DFT results

- LaFCl2 [P63/mmc]: DD-PBE0 calculated lowest direct band-gap energy E_dir 7.267 eV
- Bi2AsSe2 [C2/m]: LC-ωPBE calculated lowest direct band-gap energy E_dir 4.272 eV
- C5H3I2N [Fmm2]: HSE06+D3 calculated lowest direct band-gap energy E_dir 4.531 eV, hole effective mass m_h* harmonically averaged over directions 1.103 m_0
- MgHg2S3 [Cc], -2.4% uniaxial strain along [010]: PBEsol calculated lowest direct band-gap energy E_dir 0.590 eV
- ScGaO3 [Pmn21]: r2SCAN calculated lowest direct band-gap energy E_dir 3.511 eV
- MgLi2SiTe4 [I-42m]: PBEsol+SOC calculated lowest direct band-gap energy E_dir 1.363 eV
- Hf3PtS8 [P-3m1]: GLLB-SC calculated lowest direct band-gap energy E_dir 2.279 eV
- C6H4F4Br2As2 [P-1]: RS-DDH calculated lowest direct band-gap energy E_dir 4.337 eV
- H2TeAsF5 [P21]: evGW@r2SCAN (remark: doubtful: the cells may differ in a second way, such as a distortion that only some of them made, so their differences needn't come from the stated change) calculated lowest direct band-gap energy E_dir 7.251 eV
- Sn2TiSSe5 [P3m1]: CAM-B3LYP calculated lowest direct band-gap energy E_dir 3.806 eV
- LuAlCl6 [C2]: HSE06+D3 calculated lowest direct band-gap energy E_dir 6.257 eV
- Ag2HfTeO6 [Fm-3m]: GW (G0W0@HSE06) calculated lowest direct band-gap energy E_dir 3.900 eV
- C5H5Cl3Zr [P21/m], at a pressure of 1.5 GPa: r2SCANh calculated lowest direct band-gap energy E_dir 4.509 eV
- SrZnSi2O6 [R-3], at the lattice parameters of SrZnC2O6: PBEsol calculated lowest direct band-gap energy E_dir 4.559 eV
- scheelite-type ScVO4, -1% biaxial strain parallel to (001): r2SCAN calculated lowest direct band-gap energy E_dir 2.750 eV [experiment: unstrained ScVO4 (I41/amd): optical gap 3.49 eV (77 K, lowest band of the luminescence excitation spectrum)]
- KAlSiO4 [I-4], -0.5% biaxial strain parallel to (001): r2SCAN0 calculated lowest direct band-gap energy E_dir 7.475 eV, median energy of optical transitions 16.19 eV
- BaLi4Sb2 [R-3m], sheared by +6.75% between the [0001] and [11-20] axes: evGW0@r2SCAN calculated lowest direct band-gap energy E_dir 1.921 eV, median energy of optical transitions 4.201 eV
- RbCN5O2 [Cc]: GW (G0W0@PBE) calculated lowest direct band-gap energy E_dir 6.373 eV
- C9H4Cl3IO [P-1], at a pressure of 1.5 GPa: MN15 calculated lowest direct band-gap energy E_dir 6.085 eV
- PbAs2O6 [P-31m], at a pressure of 7.5 GPa: PBEsol calculated lowest direct band-gap energy E_dir 2.568 eV
- C6F4I2 [P21/c]: DD-r2SCANH calculated lowest direct band-gap energy E_dir 5.475 eV
- C4H10N4O2 [P-1]: r2SCAN0 calculated lowest direct band-gap energy E_dir 7.520 eV
- B2CSe [I-42d]: DD-RSH-CAM calculated lowest direct band-gap energy E_dir 1.651 eV
- BaRa2Ga3Si3H3 [R3], at the lattice parameters of BaRa2Al3Si3H3: LAK calculated lowest direct band-gap energy E_dir 1.387 eV